Calculated properties

Compound & Symmetry & Case & measured & Method & Remark & net magnetic moment μ [μB per atom] \\
\hline
Cu2NiSe3 & P-6m2 & - & - & GGA-PBEsol & doubtful: the smearing may have much effect on the result & 0.00 \\
LiCo2F6 & P42nm & - & - & r²SCAN & - & 0.06 \\
ilmenite-type SnMnO3 & R-3 & at 5 GPa & - & PBEsol+U & - & 0.00 \\
Cu3Co & Fm-3m & - & - & GGA-PBE & not the ground state & 0.36 \\
α-FeF$_3$ & - & - & - & HSE03 & - & 0.00 \\
ErTaC2 & R-3m & - & - & GGA-PBEsol & - & 0.70 \\
MnHfB & P$\bar{6}$2m & - & - & optB88-vdW & - & 0.48 \\
CrLaGe$_3$ & P6$_3$/mmc & (0001)-layered antiferromagnetic order & CrLaGe3 (hexagonal, P63/mmc): saturation moment per atom = 0.25 μB & GGA-PBE & - & 0.00 \\
MnCoP & P$\bar{6}$2m & - & MnCoP (Pnma): saturation moment per atom = 1 μB (approximate) & GGA-PBE & - & 1.01 \\
Sn$_2$FeNi$_5$ & Amm2 & P = 15 GPa & - & r²SCAN & - & 0.42 \\
L10 NiFe & - & - & NiFe (alloy, Fm-3m): saturation moment per atom = 1.64 μB (magnetic induction) & GGA-PBE & - & 1.58 \\
NbVS$_2$Se$_2$ & P$\bar{6}$m2 & P = 1.5 GPa & - & PBE+D3(BJ) & - & 0.16 \\
NaNi2O3 & C2/m & - & - & r²SCAN & - & 0.42 \\
Fe$_3$Se$_4$ & C2/m & - & saturation moment per atom = 0.09857 μB (experimental value quoted from Adachi 1961) & GGA-PBEsol & - & 0.49 \\
BiFe2AlO6 & R3 & - & - & LDA & - & 0.01 \\
NiMnSSe & Pmc2$_1$ & - & - & RPBE & - & 0.76 \\